DFT results

| Compound | Space group | Case | Functional | Remark | Conduction-band effective mass [m0] | measured |
|---|---|---|---|---|---|---|
| Ba4Hf3ZrS12 | P-1 | -1% uniaxial strain along [001] | r2SCAN | - | 0.32 | - |
| orthorhombic ordered Ge₀.₃₇₅Si₀.₆₂₅ | Amm2 | -1% (100) biaxial strain | PBEsol | doubtful: the gap is so narrow that the bands may be inverted | 0.33 | - |
| tetragonal Pb₉TiO₁₁ | P4 | -0.75% (001) biaxial strain | LDA | - | 0.47 | - |
| orthorhombic ordered Sc₀.₅In₀.₅N | Pmm2 | +1.5% biaxial strain parallel to (001), zero out-of-plane strain | PBEsol | - | 0.18 | - |
| tetragonal ordered Sr₀.₅Ca₀.₅ZrO₃ | P4/mmm | - | PBEsol | - | 0.49 | - |
| monoclinic ordered GaP₀.₈As₀.₂ | Cm | - | WC | doubtful | 0.30 | - |
| matlockite-type BaFCl | - | 2 GPa | rSCAN | - | 0.53 | - |
| 1T-HfS₂ | - | - | LDA | - | 0.53 | - |
| cubic BaSnO₃ | - | - | PBE+SOC | - | 0.12 | BaSnO3 (cubic perovskite, Pm-3m): electron mass = 0.19 m_e (doped, film, 300 K, FTIR free carrier absorption with Hall carrier concentration) |
| YScInN3 | Cm | - | PBE | - | 0.33 | - |
| tetragonal ordered KTa₀.₅Nb₀.₅O₃ | P4/mmm | +1.5% shear, axes [110] and [001] | PBE | doubtful | 0.39 | - |
| rhombohedral ordered In₀.₄Al₀.₆P₀.₆As₀.₄ | R3m | +1.6% (0001) biaxial strain | SCAN | doubtful | 0.36 | - |
| orthorhombic ordered AlP₀.₂₅As₀.₇₅ | Amm2 | - | PBEsol+SOC | - | 0.30 | - |
| rhombohedral LiBiO₂ | R3̄m | - | PBE+D3(BJ) | - | 0.36 | - |
| monoclinic Ga₇P₄As₂Sb | Cm | - | PBE+D3(BJ) | - | 0.07 | - |
| HfTi3O8 | Cmmm | - | PBEsol | doubtful | 1.03 | - |
| monoclinic GaAl₂N₃ | Cm | +1.5% (010) biaxial strain | LDA | - | 0.27 | - |
| tetragonal ordered HfGe₀.₅Si₀.₅O₄ | I4̄ | - | PBE | - | 1.14 | - |
| wurtz-stannite Li₂CdSnS₄ | - | - | r2SCAN | - | 0.29 | - |
| monoclinic Bi₄PO₄I | C2/m | - | PBEsol | doubtful: the gap is so narrow that the bands may be inverted | 0.13 | - |
| Cd6S4SeTe | P3m1 | - | r2SCAN | doubtful: the gap is so narrow that the bands may be inverted | 0.11 | - |
| monoclinic Pb₃ZrTi₂O₉ | Pm | - | r2SCAN | doubtful | 1.06 | - |
| monoclinic ordered Ga₁.₅Al₀.₅O₃ | Cm | +3% biaxial strain parallel to (001), zero out-of-plane strain | PBE | - | 0.24 | - |
| orthorhombic Tl₂InI₃ | Cmmm | 3 GPa | PBEsol | doubtful: the gap is so narrow that the bands may be inverted | 0.24 | - |
| Y2Sc3Ga2N7 | Imm2 | on the lattice of Y2Sc3In2N7 | PBE | - | 0.34 | - |
| rhombohedral ordered AgTa₀.₅Nb₀.₅O₃ | R3̄ | - | WC | - | 0.43 | - |
| tetragonal ordered PbZr₀.₅Ti₀.₅O₃ | P4/mmm | initially P4/mmm | r2SCAN | doubtful | 0.79 | - |
| tetragonal BaSnO₂ | P4mm | - | PBEsol | - | 0.42 | - |
| hexagonal MoSeTe | P6̄m2 | - | GLLB-SC | - | 0.68 | - |
| trigonal ordered MgS₀.₂₅Se₀.₂₅Te₀.₅ | P3m1 | - | PBEsol | - | 0.21 | - |
| rhombohedral Ba₂BiTaO₆ | R3̄ | -3% (0001) biaxial strain | r2SCAN | - | 0.53 | - |
| tetragonal PbCaZr₂O₆ | P4/mmm | - | LDA | doubtful | 0.69 | - |